Within HSE06, CdPb$_{2}$S$_{2}$Se in P$\bar{3}$m1 (pressure: 3 GPa) is found to have a calculated band-gap energy of 1.04 eV. N$_{4}$Sc$_{2}$SnZn in I$\bar{4}$ was studied in AM05 (remark: doubtful: it includes the strain energy of another functional's geometry), where its heat of formation equals -0.78 eV per atom. Ge$_{2}$Mo$_{3}$SiTi$_{3}$ in P$\bar{6}$2m (uniaxial strain ∥ [0001]: +2%) was studied in PBEsol, where its lowest optical-branch frequency at the BZ center (negative for an imaginary mode) equals 123.0 cm⁻¹. Within AM05, IrRuCu2Al4 in P3m1 (remark: doubtful: it includes the strain energy of another functional's geometry) is found to have a heat of formation of -0.36 eV per atom. Within PBEsol, barium pyrovanadate in C2/m (remark: without LO-TO splitting) is found to have a maximum zone-center phonon frequency (no LO-TO splitting) of 896 cm⁻¹. Within PBEsol, ordered K$_{0.5}$Na$_{0.5}$O$_{3}$At in R3 is found to have a heat of formation of -1.02 eV per atom. Within PBEsol, GaIn$_{2}$Sb$_{3}$ in I$\bar{4}$m2 is found to have an elastic stiffness constant C$_{44}$ of 29.62 GPa, a Poisson's ratio ν$_{H}$ in the Hill approximation of 0.283, a theoretical Vickers hardness (H$_{v}$, empirical model) of 3.454 GPa, an aggregate compressional wave velocity V$_{P}$ of 3.660 km/s, a transverse elastic wave velocity in the polycrystal of 2.012 km/s and a Debye characteristic temperature from elastic data of 209.1 K. Within r2SCAN, LaNa$_{2}$S$_{3}$ScSe in Pm (+2% biaxial strain in (010), no Poisson relaxation) is found to have a lowest optical-branch frequency at the BZ center (negative for an imaginary mode) of 58.41 cm⁻¹, an average high-frequency dielectric constant of 5.201 and a static refractive index n(0) averaged over directions of 2.281. ordered InAs$_{0.4}$Sb$_{0.6}$ in R3m (+1.5% biaxial strain in (11$\bar{2}$0), no Poisson relaxation) was studied in PET-OMAD-S (machine-learned potential), where its lowest optical-branch frequency at the BZ center (negative for an imaginary mode) equals 26.35 cm⁻¹. Within PET-MAD-S 1.6+D3(BJ) (machine-learned potential), wurtzite magnesium telluride (pressure: 3 GPa) is found to have a lattice thermal conductivity at room temperature, averaged over x, y and z of 7.228 W m⁻¹ K⁻¹, a basal-plane (⊥ c) lattice thermal conductivity at room temperature of 6.723 W m⁻¹ K⁻¹, a c-axis lattice thermal conductivity at room temperature of 8.238 W m⁻¹ K⁻¹ and a direction-averaged lattice contribution to the thermal conductivity at room temperature with every element isotopically pure of 7.475 W m⁻¹ K⁻¹. Within r2SCAN, HfN$_{4}$TaZr$_{2}$ in P3m1 is found to have a basal-plane resistivity due to electron-phonon scattering at room temperature of 87.26 μΩ-cm, a phonon-limited resistivity along the c axis at room temperature of 15.96 μΩ-cm, an electron-phonon coupling constant λ of 0.573 and an electron mean free path at room temperature of 4.751 nm. delafossite CuGaO2 in R-3m (at 10 GPa) was studied in MVS, where its calculated E$_{g}$ (direct) equals 2.471 eV. Measurements on CuGaO2 (Pna21) at ambient pressure find a band gap of 1.47 eV (powder, diffuse reflectance absorption edge).